D8₈ Mn₅Si₃ was studied in optB88-vdW, where its lattice parameter a equals 6.778 Å and its c-axis lattice parameter equals 4.644 Å. In the lab, Mn5Si3 (P63/mcm) shows a = 6.91, c = 4.814 Å (Mn5Si3 type).
Ti₃GeC₂ in No. 194 was studied in optB88-vdW, where its bulk modulus equals 178 GPa. In the lab, Ti3GeC2 (P63/mmc) shows a bulk modulus of 169 GPa (sound velocities).
Within GGA-PBE, antifluorite potassium telluride is found to have a lattice parameter a of 8.230 Å. As measured, K2Te (Fm-3m) has a = 8.15 Å (fluorite, X-ray diffraction).
Within r²SCAN+rVV10, phosphoric acid in No. 14 is found to have a heat of formation of -1.6 eV per atom. In experiments on it, the formation enthalpy is -1280 kJ/mol (298 K, thermochemical tables).
Within PBE+D3, Heusler Ru₂MnGe (remark: in its own antiferromagnetic order) is found to have a total magnetic moment per atom of 0.0 μ_B/atom.
Within HSE06 hybrid DFT, alpha-gallium arsenate is found to have an elastic stiffness c33 of 87.7 GPa, an elastic stiffness c44 of 30.9 GPa and an elastic stiffness c66 of 18.2 GPa. Measurements on it find a C33 of 103.5 GPa (single crystal, Brillouin spectroscopy), a C44 of 30.7 GPa (single crystal, Brillouin spectroscopy) and a C66 of 19.1 GPa (by Brillouin spectroscopy, on a single crystal).
Within PET-OMat (a learned potential that was trained on PBE), at its own relaxed structure and not DFT's, YAu₂ in No. 139 is found to have a V/N of 21 Å³/atom.
Within r²SCAN+D3, langasite-type STGS is found to have a clamped-ion dielectric permittivity ε(∞) of 3.23.
Within HSE06 hybrid DFT, Hg₃AsS₄Cl in No. 186 (on the r2SCAN structure) is found to have a calculated smallest direct band-gap energy E_g,dir of 2.73 eV.
Within optB88-vdW, ferberite (iron tungstate) in No. 13 is found to have a local spin moment on Fe of 3.28 μ_B. Experimentally, FeWO4 (P2/c) has an ordered moment of 4.75 μB (for Fe, 30 K, neutron powder diffraction).
alpha-Al2O3 in R-3c was studied in GGA-PBEsol (remark: of the electrons alone, at long wavelengths), where its refraction index equals 1.81 and its Δn equals 0.0106. When it is measured, the refractive index is 1.76 (sapphire, birefringent) and the size of the birefringence is 0.008 (sapphire, single crystal, at 1053 nm).
Ag₂PdO₂ in No. 71 was studied in HSEsol, where its lattice parameter a equals 2.982 Å, its b-axis lattice constant equals 4.470 Å and its c-axis lattice parameter equals 9.973 Å. Measurements on Ag2PdO2 (Immm) find a = 3.008, b = 4.555, c = 9.898 Å (diffraction, on the paper's own axes).
Within PBEsol+DMFT at 600 K, paramagnetic, iron(II) oxide in No. 225 (on the r2SCAN+U structure) is found to have a calculated energy gap of 2.4 eV.
Within r²SCAN+D4, antifluorite Rb2S in Fm-3m is found to have a lattice parameter a of 7.745 Å. In the lab, it shows a = 7.665 Å (fluorite or antifluorite type).
pyrite-type ruthenium dioxide was studied in revPBE, where its local spin moment on Ru equals 0.00 μ_B.
Within optB86b-vdW, barium iridate in No. 221 is found to have a total magnetic moment per atom of 0.0 μ_B/atom. Experiment gives BaIrO3 (9R, C2/m) a saturation moment per atom of 0.006 μB (single crystal, weak ferromagnetism, approximate, below Tc).
LiSn₂As₂ in No. 166 was studied in RPBE, where its lattice parameter a equals 4.076 Å and its c-axis lattice parameter equals 26.240 Å.
YAuGe in P63mc was studied in PBE0, where its heat of formation equals -0.9 eV per atom.
NbFeSb in F-43m was studied in rVV10, where its calculated smallest direct band-gap energy E_g,dir equals 1.14 eV.
Within r²SCANh, wolframite-type magnesium tungstate is found to have a G (polycrystalline average) of 68.9 GPa, a Young's modulus (isotropic average) of 180 GPa, an isotropic Poisson's ratio of 0.304, an elastic stiffness c11 of 238 GPa, an elastic stiffness c12 of 103 GPa and an elastic stiffness c13 of 105 GPa.
Within HSEsol, dysprosium vanadate in No. 141 is found to have a V/N of 13 Å³/atom. Experimentally, it has a volume of 13.42 Å³/atom (diffraction).
Within optB88-vdW, CsTmZnTe₃ in No. 63 is found to have a heat of formation of -1.1 eV per atom.
cesium hexafluorohafnate in No. 164 was studied in r2SCAN meta-GGA (remark: the highest of several in any direction), where its ω_LO(Γ) equals 540 cm-1.
Within HSE06+D3, rock-salt EuTe in Fm-3m is found to have a bulk modulus of 40 GPa. When EuTe (Fm-3m) is measured, the bulk modulus is 40 GPa (298 K).